Q: What does PBEsol give for GeLi$_{5}$N$_{3}$ in Imm2?
A: The calculated minimum direct energy gap is 1.79 eV.

Task: estimate the HSE06 result for Cl$_{2}$Pd in P4$_{2}$/nmc.
Answer: calculated minimum direct energy gap 1.87 eV

Task: estimate the PBE result for BHO$_{5}$S in I2$_{1}$2$_{1}$2$_{1}$.
Answer: calculated minimum direct energy gap 6.19 eV

Task: estimate the r2SCAN+rVV10 result for BaBeH$_{4}$O$_{4}$ in I4cm.
Answer: calculated minimum direct energy gap 5.21 eV

Task: estimate the HSEsol result for Br$_{6}$GeK$_{2}$ in Fm-3m.
Answer: calculated minimum direct energy gap 1.65 eV, ρ$_{calc}$ 3.83 g/cc and E$_{hull}$ (compound itself excluded from the hull) 51 meV/atom

Q: What does r2SCANh give for Cl$_{5}$NbRb$_{2}$S in P4mm?
A: The calculated minimum direct energy gap is 2.02 eV, the ρ$_{calc}$ is 2.94 g/cc and the E$_{hull}$ (compound itself excluded from the hull) is 85 meV/atom.

Task: estimate the r2SCAN result for Fe$_{2}$GeO$_{5}$ in I4$_{1}$/amd.
Answer: calculated minimum direct energy gap 0.88 eV

Task: estimate the HSE06 result for Cs$_{2}$LaLuO$_{4}$ in C2/m.
Answer: calculated minimum direct energy gap 3.90 eV

Task: estimate the HSE06 result for OSr in Pm-3m.
Answer: calculated minimum direct energy gap 4.39 eV
Measurements on OSr (phase not stated) find a smallest direct gap of 5.79 eV (2 K, at X).

Q: What does HSE06 give for Sr2CrRuO6 in R-3?
A: The calculated minimum direct energy gap is 2.24 eV and the ρ$_{calc}$ is 6.04 g/cc.

Q: What does r2SCAN+U give for F$_{3}$Mn in P2$_{1}$/c?
A: The calculated minimum direct energy gap is 0.61 eV.

Task: estimate the HSE06 result for Al$_{2}$BeO$_{4}$ in P6$_{3}$mc.
Answer: calculated minimum direct energy gap 8.62 eV, ρ$_{calc}$ 3.73 g/cc and E$_{hull}$ (compound itself excluded from the hull) 32 meV/atom
When Al2BeO4 (Pnma) is measured, the band gap is 9.0 eV (single crystal, 300 K, estimate from VUV reflection and luminescence excitation spectra). When Al2BeO4 (chrysoberyl, Pnma) is measured, the density is 3.69 g/cm³ (X-ray density from cell).

Q: What does HSE06 give for Cu$_{2}$K$_{2}$Te$_{5}$ in Cmcm?
A: The calculated minimum direct energy gap is 0.44 eV.

Task: estimate the r2SCAN+rVV10 result for K2Ti2O5 in C2/m.
Answer: calculated minimum direct energy gap 3.80 eV

Q: What does HSE06 give for AgPdF3 in Pm-3m?
A: The calculated minimum direct energy gap is 2.58 eV.

Q: What does r2SCAN+rVV10 give for Cl$_{4}$Re in P-1?
A: The calculated minimum direct energy gap is 1.01 eV.

Q: What does r2SCANh give for LiLuW2O8 in P2/c?
A: The calculated minimum direct energy gap is 4.91 eV, the calculated band gap including spin-orbit coupling is 4.78 eV, the ρ$_{calc}$ is 8.34 g/cc and the E$_{hull}$ (compound itself excluded from the hull) is -25 meV/atom.

Task: estimate the r2SCAN0 result for HfLi$_{2}$O$_{3}$ in C2/c.
Answer: calculated minimum direct energy gap 7.30 eV, ρ$_{calc}$ 6.78 g/cc and E$_{hull}$ (compound itself excluded from the hull) -19 meV/atom
Measurements on HfLi2O3 (Cc) find a density of 6.54 g/cm³ (directly measured, not X-ray density).

Task: estimate the r2SCAN+U result for CrMo$_{2}$O$_{6}$V in P1.
Answer: calculated minimum direct energy gap 1.38 eV

Q: What does HSE06 give for Br$_{6}$Cs$_{2}$GeSn in Cm?
A: The calculated minimum direct energy gap is 0.90 eV.
Measurements on Br6Cs2GeSn (alloy, Pm-3m) find a band gap of 1.9 eV (diffuse reflectance).

Task: estimate the HSE06 result for cubic BH$_{4}$Rb in F-43m.
Answer: calculated minimum direct energy gap 7.45 eV

Task: estimate the HSE06 result for Ag$_{2}$HgO$_{2}$ in P4$_{1}$2$_{1}$2.
Answer: calculated minimum direct energy gap 1.46 eV, ρ$_{calc}$ 8.63 g/cc and E$_{hull}$ (compound itself excluded from the hull) 9 meV/atom

Q: What does vdW-DF-cx give for CsLiPtSe3 in C2/m?
A: The calculated minimum direct energy gap is 0.74 eV.

Q: What does HSE06 give for Bi2SeS2 in R3m?
A: The calculated minimum direct energy gap is 1.13 eV.

Q: What does PBE give for Na$_{2}$O$_{4}$W in C2/c?
A: The calculated minimum direct energy gap is 3.93 eV.

Task: estimate the HSE06 result for CsInTe$_{3}$ in P2$_{1}$/c.
Answer: calculated minimum direct energy gap 1.96 eV

Task: estimate the HSE06 result for AgHgSbTe$_{3}$ in Cc.
Answer: calculated minimum direct energy gap 1.09 eV

Task: estimate the HSE06 result for F$_{6}$LuRb$_{2}$Tl in P2$_{1}$.
Answer: calculated minimum direct energy gap 6.45 eV and ρ$_{calc}$ 5.05 g/cc

Task: estimate the r2SCAN+rVV10 result for Br$_{5}$Fr$_{2}$Y in P4/mmm.
Answer: calculated minimum direct energy gap 4.07 eV

Q: What does r2SCAN give for BaI$_{2}$ in P-3m1?
A: The calculated minimum direct energy gap is 4.57 eV.

Task: estimate the HSE06 result for Li2CeCl6 in P-31m, #162.
Answer: calculated minimum direct energy gap 3.22 eV

Q: What does r2SCAN give for Cl$_{2}$Cu in Cc?
A: The calculated minimum direct energy gap is 0.99 eV.